Simulation summary

| Formula | Symmetry | Case | Theory | Remark | Volume [Å³ per atom] | observed |
|---|---|---|---|---|---|---|
| InGaSSe | P-6m2, #187 | - | rVV10 | - | 26.5 | - |
| CoPd | P3m1, #156 | +1.2% uniaxial strain along [0001] | PET-OMat-S (machine-learned potential) | - | 13.4 | - |
| ordered Mg0.5Hg0.5S | R3m, #160 | +1.5% biaxial strain in the (0001) plane | DFT (LDA) | - | 23.6 | - |
| Zr2FeAu3 | R-3m, #166 | - | DFT (PBEsol) | doubtful | 17.2 | - |
| beta-dipotassium carbonate | C2/c, #15 | - | PET-MAD-S 1.6 (machine-learned potential) | - | 15.5 | K2CO3 (P21/c): volume 15.66 Å³/atom (diffraction) |
| T-La2CuO4 | I4/mmm | +1% uniaxial strain along [001] | DFT (PBEsol) | - | 13.2 | unstrained La2CuO4 (Cmce): volume 13.63 Å³/atom (diffraction) |
| platinum | - | - | EAM (force field) | - | 15.1 | volume 15.08 Å³/atom (diffraction) |
| Si3Ge2Sn | P3m1, #156 | +1.2% biaxial strain in the (10-10) plane | SevenNet-0 (machine-learned potential) | - | 23.8 | - |
| SnSi2Ge3 | Cc, #9 | +0.75% biaxial strain in the (001) plane | DFT (r2SCAN) | - | 23.7 | - |
| manganese germanium nitride | P3m1, #156 | -2% biaxial strain in the (0001) plane | SevenNet-0 (machine-learned potential) | not the ground state | 11.8 | - |
| WSTe | R3m, #160 | - | vdW-DF-cx | - | 21.3 | - |
| NbSSe | P-6m2, #187 | - | DFT (LDA) | - | 19.2 | - |
| manganese dioxide | P42nm, #102 | at 12 GPa | MACE-MPA-0 (machine-learned potential) | - | 9.2 | MnO2 (P42/mnm) at ambient pressure: volume 9.25 Å³/atom (diffraction) |
| In2B2AlP5 | Cm, #8 | - | DFT (PBEsol) | - | 17.9 | - |
| Ba2SrPb3O9 | Cmmm, #65 | - | MACE-MPA-0 (machine-learned potential) | - | 16.2 | - |
| Cd2Zn2S3Se | P3m1 | +0.5% uniaxial strain along [0001] | MACE-MPA-0 (machine-learned potential) | - | 24.2 | - |
| SnSiO4 | Cmmm | +0.5% biaxial strain in the (010) plane | rigid-ion Morse (force field) | - | 10.2 | - |
| Al3NSb2 | P3m1, #156 | - | DFT (PBE) | - | 23.0 | - |
| TaTi3Si4 | Pmmm, #47 | +1.2% biaxial strain in the (100) plane | DFT (LDA) | - | 14.4 | - |
| A-type lanthana | - | +1.5% biaxial strain in the (0001) plane | PET-OMat-S+D3(BJ) (machine-learned potential) | - | 16.4 | unstrained La2O3 (Ia-3): volume 18.62 Å³/atom (diffraction) |
| 4H-tin diselenide | - | - | MACE-MPA-0+D3(BJ) (machine-learned potential) | - | 26.0 | SnSe2 (P-3m1): volume 25.74 Å³/atom (diffraction) |
| SnSi7C4Ge4 | P3m1, #156 | - | SevenNet-0 (machine-learned potential) | - | 15.3 | - |
| Mg2AlNbO6 | R3 | R3 order with 54% unlike pairs | DFT (PBE) | - | 10.5 | - |
| arsenolite (arsenic(III) oxide) | - | - | DFT (LDA) | - | 14.8 | volume 16.97 Å³/atom (295 K, diffraction) |
| AuInO2 | R-3m | -1% uniaxial strain along [11-20] | PET-MAD-S 1.6 (machine-learned potential) | - | 14.7 | - |
| ordered WS0.5Se1.5 | P-3m1, #164 | P-3m1 order with 20% unlike pairs | SevenNet-0+D3(BJ) (machine-learned potential) | - | 19.4 | - |
| half-Heusler ZrPdSn | - | - | DFT (PBEsol) | - | 20.9 | volume 21.05 Å³/atom (diffraction) |
| CoNi4Si10 | I4/m | +1% biaxial strain in the (001) plane | DFT (PBEsol) | - | 12.9 | - |
| lead scandium tantalate | P4/mmm, #123 | - | DFT (PBE) | - | 13.8 | - |
| Cu6FeGeS8 | F-43m, #216 | at 10 GPa | DFT (PBEsol) | - | 15.8 | - |
| RbNaH2 | P4/mmm | - | PBE+SOC | - | 22.0 | - |
| zinc gallium telluride | Ama2, #40 | - | PBE+D3 | - | 30.4 | - |